Calculated properties

DFT (r2SCAN) predicts that CaZnTeS in P3m1, No. 156 has a modulus of elasticity in shear of 10 GPa and a modulus of elasticity of 28 GPa.
DFT (r2SCAN) predicts that ordered Mg0.5Cd0.5Te in R3m, No. 160 has a modulus of elasticity in shear of 14 GPa and a modulus of elasticity of 37 GPa.
DFT (r2SCAN) predicts that TiNbSbO6 in P-1, No. 2 has a modulus of elasticity in shear of 63 GPa and a modulus of elasticity of 159 GPa.
DFT (r2SCAN) predicts that La2Ni4ZnSi3 in P4mm, No. 99 has a modulus of elasticity in shear of 46 GPa and a modulus of elasticity of 120 GPa.
DFT (r2SCAN) gives MnCu in P4/mmm a modulus of elasticity in shear of 51 GPa and a modulus of elasticity of 134 GPa.
DFT (r2SCAN) gives Cs3FeBr5 in I4/mcm, No. 140 a modulus of elasticity in shear of 7 GPa and a modulus of elasticity of 17 GPa.
DFT (r2SCAN) predicts that BaCaPd in P21/c, No. 14 has a modulus of elasticity in shear of 10 GPa and a modulus of elasticity of 26 GPa.
DFT (r2SCAN) predicts that Ni2Zn3Si in Fd-3m has a modulus of elasticity in shear of 72 GPa and a modulus of elasticity of 186 GPa.
DFT (r2SCAN) gives Zr2Cr4Si5 in Ibam, No. 72 a modulus of elasticity in shear of 109 GPa and a modulus of elasticity of 254 GPa.
r²SCAN+rVV10 predicts that SmBi3S6 in P21/m, No. 11 has a modulus of elasticity in shear of 29 GPa and a modulus of elasticity of 74 GPa.
DFT (r2SCAN) gives Lu2CoGe6 in Amm2, No. 38 a modulus of elasticity in shear of 58 GPa and a modulus of elasticity of 143 GPa.
DFT (r2SCAN) predicts that Zr5S7 in P-1, No. 2 has a modulus of elasticity in shear of 57 GPa and a modulus of elasticity of 140 GPa.
DFT (r2SCAN) predicts that Ti3AlC in Pm-3m has a modulus of elasticity in shear of 109 GPa and a modulus of elasticity of 266 GPa. Experimentally, it has a shear modulus of 83.4 GPa (powder) and a Young's modulus of 208.9 GPa (powder).
DFT (r2SCAN) gives CdZn2Te3 in Cc, No. 9 a modulus of elasticity in shear of 21 GPa and a modulus of elasticity of 54 GPa.
DFT (r2SCAN) predicts that Ni2Si in Pnma has a modulus of elasticity in shear of 72 GPa and a modulus of elasticity of 194 GPa. Experiment gives Ni2Si (Pnma) a Young's modulus of 160.88 GPa.
DFT (r2SCAN) predicts that As8Te3 in R-3m, No. 166 has a modulus of elasticity in shear of 19 GPa and a modulus of elasticity of 47 GPa.
DFT (r2SCAN) predicts that HfF4 in P42/m has a modulus of elasticity in shear of 64 GPa and a modulus of elasticity of 161 GPa.
r²SCAN+U gives SrLaFeSnO6 in P21, No. 4 a modulus of elasticity in shear of 81 GPa and a modulus of elasticity of 209 GPa.
r²SCAN+rVV10 gives P4O7S in P-1, No. 2 a modulus of elasticity in shear of 7 GPa and a modulus of elasticity of 19 GPa.
DFT (r2SCAN) gives ThTaC2 in Pnma a modulus of elasticity in shear of 120 GPa and a modulus of elasticity of 302 GPa.
DFT (r2SCAN) predicts that TiV6Cr in Pm-3, No. 200 has a modulus of elasticity in shear of 52 GPa and a modulus of elasticity of 141 GPa.
DFT (r2SCAN) gives Sr7In3O2 in I4/mmm, No. 139 a modulus of elasticity in shear of 16 GPa and a modulus of elasticity of 43 GPa.
DFT (r2SCAN) predicts that AgHgF6 in P-1 has a modulus of elasticity in shear of 9 GPa and a modulus of elasticity of 23 GPa.
r²SCAN+rVV10 gives Ti3SnO8 in Cmmm a modulus of elasticity in shear of 112 GPa and a modulus of elasticity of 289 GPa.
r²SCAN+U predicts that BaCaV2O7 in Pnma, No. 62 has a modulus of elasticity in shear of 23 GPa and a modulus of elasticity of 61 GPa.
r²SCAN+U gives Ruddlesden-Popper Sr3Fe2O6 a modulus of elasticity in shear of 60 GPa and a modulus of elasticity of 155 GPa.
r²SCAN+rVV10 gives Sc5SiTe4 in R-3m a modulus of elasticity in shear of 43 GPa and a modulus of elasticity of 108 GPa.
DFT (r2SCAN) predicts that Sr2FeN2 in P-1, No. 2 has a modulus of elasticity in shear of 33 GPa and a modulus of elasticity of 87 GPa.
DFT (r2SCAN) gives Ca5Sn2 in Cccm, No. 66 a modulus of elasticity in shear of 19 GPa and a modulus of elasticity of 48 GPa.
r²SCAN+rVV10 predicts that ScTi2Co3 in P4/mmm has a modulus of elasticity in shear of 87 GPa and a modulus of elasticity of 218 GPa.
r²SCAN+U gives Ca2FeAlO5 in Ima2, No. 46 a modulus of elasticity in shear of 74 GPa and a modulus of elasticity of 189 GPa. As measured, it has a Young's modulus of 125 GPa.
DFT (PBEsol) gives Sc3MgIn4 in I4/mmm, No. 139 a modulus of elasticity in shear of 43 GPa and a modulus of elasticity of 108 GPa.